First-principles data

We ran SevenNet-0 (machine-learned potential) on TaMoW2 in F-43m and found that its lowest ω_opt(Γ) (< 0 if imaginary) is 80.19 cm^-1.

When FePt2Ni in P4/mmm, No. 123 ([001] axis strained uniaxially by +1%) is calculated with DFT (PBE), the average DOS within approximately ±0.2 eV of the Fermi level is 0.768 states/eV per atom, the Fermi velocity averaged over the Fermi surface is 3.746 10⁵ m/s, the spin polarization near the Fermi level is -53.36 % and the largest local spin magnetic moment μ_spin is 3.122 Bohr magnetons.

We ran DFT (PBEsol) on Mg2Cd2Se3Te in P3m1, No. 156 and found that its V/N is 28.8 Å^3/atom.

When cubic SrSi2 is calculated with PET-OMat-S (machine-learned potential), the longitudinal acoustic velocity (polycrystalline average) is 5.395 km s⁻¹, the polycrystalline shear wave velocity is 2.977 km s⁻¹ and the Debye temperature (elastic) is 344.6 K. Measurements on it find a Debye temperature of 380 K (polycrystal, from elastic constants, quoted from Hashimoto et al.).

When Al6P5As in P3m1 (+1% biaxial strain in the (0001) plane) is calculated with DFT (PBEsol), the ε_⊥ (normal to the (0001) plane) is -0.547 %.

We ran DFT (PBEsol) on NbRuCoAl in P4mm (+1% uniaxial strain along [001]) (remark: without LO-TO splitting) and found that its highest-frequency Γ mode without LO–TO splitting is 372 cm^-1.

When MgCuO2 in Amm2, No. 38 is calculated with PBE+D3(BJ), the ρ is 4.905 g/cm³, the mean nearest-neighbour distance is 2.015 Å, the a-axis lattice constant is 2.874 Å, the unit-cell edge length b is 2.823 Å, the lattice parameter c is 10.00 Å and the average distance from the Cu site to its 5 nearest neighbors is 2.073 Å.

We ran LAK on Hf2ZrNiSi4 in Pm, No. 6 (remark: doubtful: it includes the strain energy of another functional's geometry) and found that its formation enthalpy is -0.49 eV per atom.

We ran MACE-MPA-0 (machine-learned potential) on PdPtGeSi in Pm, No. 6 and found that its lowest ω_opt(Γ) (< 0 if imaginary) is 49.93 cm^-1.

We ran DFT (PBE) on cubic K2PtBr6 (+2.4% [110]/[001] shear strain) (remark: doubtful: the differences between the cells may be largely numerical noise or rounding) and found that its average electron effective mass is 0.51 m₀.

When cubic BaSnO3 in Pm-3m (-1% biaxial strain in the (111) plane) is calculated with DFT (PBEsol), the V/N is 13.8 Å^3/atom. When unstrained BaSnO3 (Pm-3m) is measured, the volume is 13.87 Å³/atom (diffraction).

When VMnAs in P4/nmm, No. 129 ((100) biaxial strain, ε = +0.75%) is calculated with DFT (PBEsol) (remark: doubtful: the cells may differ in a second way, such as a distortion that only some of them made, so their differences needn't come from the stated change), the average DOS within approximately ±0.2 eV of the Fermi level is 1.131 states/eV per atom, the spin polarization near the Fermi level is 1.76 %, the largest local spin magnetic moment μ_spin is 2.289 Bohr magnetons, the E_strained − E_unstrained is 0.111 meV/atom and the direction-averaged in-plane stress σ_ip (positive for tension) is 0.359 GPa.

When ScGaSi2O7 in C2, No. 5 is calculated with DFT-LDA, the harmonic average of the effective mass of holes over crystal directions is 2.086 m₀.

We ran PET-OMat-S (machine-learned potential) on ZrSi6C7 in I-4m2, No. 119 and found that its C11 is 423.5 GPa, its C12 is 28.16 GPa, its C13 is 117.5 GPa, its C33 is 339.8 GPa and its C44 is -13.29 GPa.

When ScGa2P2As in P-6m2 (on the lattice of ScIn2P2As) is calculated with DFT-LDA, the average DOS within approximately ±0.2 eV of the Fermi level is 0.228 states/eV per atom.

We ran AM05 on ScWPt2 in Amm2, No. 38 and found that its average DOS within approximately ±0.2 eV of the Fermi level is 0.481 states/eV per atom and its Fermi velocity averaged over the Fermi surface is 2.916 10⁵ m/s.

We ran DFT-LDA on Hf2TaTiO8 in Pmm2, No. 25 and found that its largest local spin magnetic moment μ_spin is 0.745 Bohr magnetons.

When W2MoTi3Si3 in I4mm, No. 107 is calculated with DFT (PBEsol), the V/N is 14.6 Å^3/atom.

We ran DFT-LDA on In2GaAlSe6 in Cm, No. 8 and found that its formation enthalpy is -0.53 eV per atom.

When Mg3PAs in Cmme, No. 67 ((100) biaxial strain, ε = -2%) is calculated with DFT (PBE), the longest As–X distance (X = first-shell neighbor) is 2.676 Å and the ε_⊥ (normal to the (100) plane) is 1.177 %.

When NiRu in P4/mmm, No. 123 (in the NiFe lattice) is calculated with DFT (PBEsol), the lowest ω_opt(Γ) (< 0 if imaginary) is 228.2 cm^-1.

We ran r2SCAN meta-GGA on CdHgMn2S4 in P3m1, No. 156 (in the CdHgZn2S4 lattice) and found that its computed bandgap is 0.49 eV.

When HgPb2Sn in Cm is calculated with vdW-DF2 (remark: doubtful: it includes the strain energy of another functional's geometry), the formation enthalpy is 0.24 eV per atom.

When GeSi2O6 in C2, No. 5 ((100) biaxial strain, ε = -0.8%) is calculated with DFT (PBEsol), the average electron effective mass is 0.52 m₀.

We ran r2SCAN+rVV10 on AlSb in F-43m, No. 216 ([110] axis strained uniaxially by +1.6%) and found that its V/N is 29.5 Å^3/atom. In experiments on unstrained AlSb (F-43m), the volume is 28.86 Å³/atom (diffraction).

When Zr6CN5 in C2/m, No. 12 ((010) biaxial strain, ε = +0.5%) is calculated with DFT (PBE), the computed bandgap is 0.00 eV.

When Hf2Zr3Ti3Si8 in Pmm2, No. 25 (external pressure of 9 GPa) is calculated with r2SCAN meta-GGA (remark: doubtful: the cell's symmetry or starting geometry may have kept it from a lower structure), the V/N is 15.5 Å^3/atom.

When TaSi3C4 in P3m1 is calculated with PET-OMAD-S (machine-learned potential), the lowest ω_opt(Γ) (< 0 if imaginary) is 46.00 cm^-1.

When Cu7AuIn4 in P2/m, No. 10 is calculated with r2SCAN meta-GGA, the formation enthalpy is 0.02 eV per atom.

When a sheet of ZrSnS4 (on the lattice of TiSnS4) is calculated with DFT (PBEsol), the mean nearest-neighbour distance is 2.522 Å, the thickness between the outermost atoms is 3.050 Å and the average distance from the Zr site to its 6 nearest neighbors is 2.542 Å.

We ran DFT (PBE) on CoPtNi2Si4 in Pm, No. 6 ([100] axis strained uniaxially by +0.8%) and found that its average DOS within approximately ±0.2 eV of the Fermi level is 0.284 states/eV per atom, its E_strained − E_unstrained is 0.377 meV/atom and its tension-positive uniaxial stress is 1.078 GPa.

We ran DFT (PBEsol) on MgZn3O4 in P-4m2, No. 115 ([110] axis strained uniaxially by +3%) and found that its lowest ω_opt(Γ) (< 0 if imaginary) is 102.7 cm^-1.